PbFCl-type BaFCl | DFT (PBE) (remark: doubtful: it includes the strain energy of another functional's geometry) | E_form: -3.30 eV atom⁻¹
ordered Cd0.8Hg0.2S0.2Se0.8 [#160] | DFT (PBE) (remark: doubtful: it includes the strain energy of another functional's geometry) | E_form: -0.52 eV atom⁻¹
Cu2GaBSe4 [I-4] | PBE+D3(BJ) | E_form: -0.27 eV atom⁻¹
ordered MoS1.75Se0.25 [#156] | PBE+D3(BJ) | E_form: -0.96 eV atom⁻¹
ordered Zr0.5Ti0.5Se2 [#10] | DFT-LDA (remark: doubtful: it includes the strain energy of another functional's geometry) | E_form: -1.23 eV atom⁻¹
Hf4CN3 [#221] | r2SCAN meta-GGA (remark: doubtful: it includes the strain energy of another functional's geometry) | E_form: -1.83 eV atom⁻¹
Ni2PdPtSi3Ge [#6] | BLYP | E_form: -0.32 eV atom⁻¹
V2Sn3O8 [#5], atomically thin sheet, 1 ML | rev-vdW-DF2 | E_form: -2.00 eV atom⁻¹
TaNbAsP [Imm2] | DFT (PBEsol) | E_form: -0.86 eV atom⁻¹
AlGa2NAs2 [#119] | DFT (PBEsol) | E_form: -0.19 eV atom⁻¹
delta′-NbN [#194] | r²SCAN+rVV10 | E_form: -1.39 eV atom⁻¹ [lab value: NbN (hexagonal): formation enthalpy -56.8 kcal/mol, or -1.23 eV/atom]
ordered YSc0.5Ga0.5N2 [#160] | DFT (PBEsol) | E_form: -1.39 eV atom⁻¹
Ga2InSe3, atomically thin sheet | PET-OMAD-S (machine-learned potential) | E_form: -0.50 eV atom⁻¹
ordered Ga0.8Al0.2P [#82] | r2SCAN meta-GGA (remark: doubtful: it includes the strain energy of another functional's geometry) | E_form: -0.56 eV atom⁻¹
ordered Ba0.5Sr0.5Al2Ga2 [#12] | MACE-MPA-0 (machine-learned potential) | E_form: -0.38 eV atom⁻¹
Al3Ga5InSb3As6 [#157] | r2SCAN meta-GGA (remark: doubtful: it includes the strain energy of another functional's geometry) | E_form: -0.39 eV atom⁻¹
ordered Ta0.5Nb0.5N [#25] | BLYP (remark: doubtful: it includes the strain energy of another functional's geometry) | E_form: -1.27 eV atom⁻¹
Pd3PtZr4Si2Ge2 [#6] | r²SCAN+rVV10 (remark: doubtful: it includes the strain energy of another functional's geometry) | E_form: -1.06 eV atom⁻¹
Ga2In4SeS5, atomically thin sheet | DFT (PBE) | E_form: -0.56 eV atom⁻¹
Mo2W2ScHf [#44] | r2SCAN meta-GGA | E_form: -0.06 eV atom⁻¹
LaGa2 [P6/mmm] | DFT (PBE) | E_form: -0.70 eV atom⁻¹ [lab value: formation enthalpy -207.6 kJ/mol (298 K, direct synthesis calorimetry)]
CuAu6 [#166] | DFT (PBEsol) (remark: doubtful: it includes the strain energy of another functional's geometry) | E_form: 0.02 eV atom⁻¹
NiSi2P3 [#44] | DFT (PBEsol) | E_form: -0.30 eV atom⁻¹
Ag3CuMg2 [#166] | DFT-LDA | E_form: -0.10 eV atom⁻¹
rock-salt MgO | DFT (PBE) | E_form: -2.68 eV atom⁻¹ [lab value: formation enthalpy -143.84 kcal/mol, or -3.1188 eV/atom (periclase)]
RuNiSi2 [Pmn21] | LAK (remark: doubtful: it includes the strain energy of another functional's geometry) | E_form: -0.51 eV atom⁻¹
Ge3Si3P4As2 [#8], atomically thin sheet, 1 ML | DFT-LDA (remark: doubtful: it includes the strain energy of another functional's geometry) | E_form: 0.01 eV atom⁻¹
Mo3W4N7 [#187] | DFT (PBEsol) | E_form: -0.42 eV atom⁻¹
CdI2-type TiTe2 | PBE+D3(BJ) | E_form: -0.71 eV atom⁻¹ [lab value: formation enthalpy -50.9 kcal/mol]
Y3NbO7 [Cmcm] | DFT (PBE) | E_form: -3.38 eV atom⁻¹
Tl3Cl2I [#187] | DFT (PBE) | E_form: -0.92 eV atom⁻¹
Bi3Se4 [R-3m], sheet, 1 layer | PBE+D3(BJ) | E_form: -0.27 eV atom⁻¹